When intermetallic NbPd3Pt5 (Imm2) is calculated with r2SCAN, the mean atomic volume is 15.3 Å^3/atom. When C10H8Br2F2N2Pt (P-1) (at 0.5 GPa) is calculated with r²SCAN+rVV10, the mean atomic volume is 11.6 Å^3/atom. We ran WC on intermetallic Sr5Ca (P4/mmm) and found that its mean atomic volume is 47.4 Å^3/atom. When Sr2ReCdO6 (strontium rhenium cadmium oxide) (Fm-3m) is calculated with r2SCAN, the mean atomic volume is 13.8 Å^3/atom. When WAsS5 (C2/c) is calculated with MACE-MPA-0 (machine-learned potential), the mean atomic volume is 22.6 Å^3/atom. When intermetallic FeCo8 (I4/mmm) (uniaxial strain ε = +1% along [100]) is calculated with EAM (force field), the mean atomic volume is 11.2 Å^3/atom. When Zr2NbSi2 (P4/mbm) (-3.6% uniaxial strain along [110]) is calculated with PBEsol, the mean atomic volume is 17.0 Å^3/atom. When unstrained KAlO2 (Pbca) is measured, the volume is 14.35 Å³/atom (diffraction). We ran r²SCAN+rVV10 on orthorhombic potassium metaaluminate (biaxially strained by -0.8% in the (001) plane) and found that its mean atomic volume is 13.9 Å^3/atom. When Br6SbSnTl (P312) (biaxially strained by -1.2% in the (0001) plane) is calculated with r2SCAN, the mean atomic volume is 38.0 Å^3/atom. We ran PET-MAD-S 1.6 (machine-learned potential) on GeSi (P3m1) and found that its mean atomic volume is 21.4 Å^3/atom. When Sr2RuS4 (I4/mmm) is calculated with PET-MAD-S 1.6 (machine-learned potential), the mean atomic volume is 22.9 Å^3/atom. When intermetallic Ag5Cu3 (P4/mmm) is calculated with SOGGA11, the mean atomic volume is 16.3 Å^3/atom. We ran PBEsol on intermetallic LuScNi2Ga4 (Amm2) and found that its mean atomic volume is 15.5 Å^3/atom. When intermetallic Nb2TaAu2 (I4/mmm) is calculated with PBEsol, the mean atomic volume is 17.3 Å^3/atom. We ran MACE-MPA-0 (machine-learned potential) on NpFe2Si2 (neptunium iron silicide) (I4/mmm) (biaxially strained by +3% in the (001) plane) and found that its mean atomic volume is 15.5 Å^3/atom. When Fe7TlN2 (P4/mmm) is calculated with PBEsol, the mean atomic volume is 10.8 Å^3/atom.